Calculated properties

When Ti2O3 in P-1 is calculated with r2SCAN+U, the cell volume per atom is 10.8 A^3/atom. Measurements on Ti2O3 (R-3c) find a volume of 10.44 Å³/atom (diffraction).

When a (01-12)-oriented surface of SnTe2 (tin ditelluride) in P-3m1, #164 is calculated with r2SCAN+rVV10, the E_vac − EF is 5.08 eV.

We ran r2SCAN meta-GGA on Ga24Zn7O4N26 in Imm2, #44 and found that its cell volume per atom is 12.9 A^3/atom.

When HgAs4 in P2_12_12_1, #19 is calculated with r2SCAN meta-GGA, the shear modulus G is 15 GPa and the elastic modulus (E) is 39 GPa.

We ran r2SCAN meta-GGA on MgDyB4 (021) in Cmmm, #65 and found that its E_vac − EF is 3.86 eV.

We ran isotropic Eliashberg theory in r2SCAN on ScS (scandium monosulfide) in P6_3/mmc, #194 and found that its Tc (isotropic Migdal–Eliashberg) is 0.0 K. In experiments on ScS (Fm-3m), the superconducting temperature is 4.8 K (by specific heat, on a polycrystal).

When Ca4MgNi in F-43m is calculated with r2SCAN meta-GGA, the cell volume per atom is 30.8 A^3/atom.

When SnBa2SbO6 in Fm-3m, #225 is calculated with r2SCAN meta-GGA, the lowest plasma energy ħω_p over all polarisations is 3.66 eV, the ωp,mid/ωp,max (principal values) is 1, the α_sol (flat surface) is 59 %, the visible light transmittance of a film 200 nm thick is 41 %, the plasmonic quality factor −ε1/ε2 at 555 nm is 0.00 and the optical reflectance for 555 nm light is 1 %.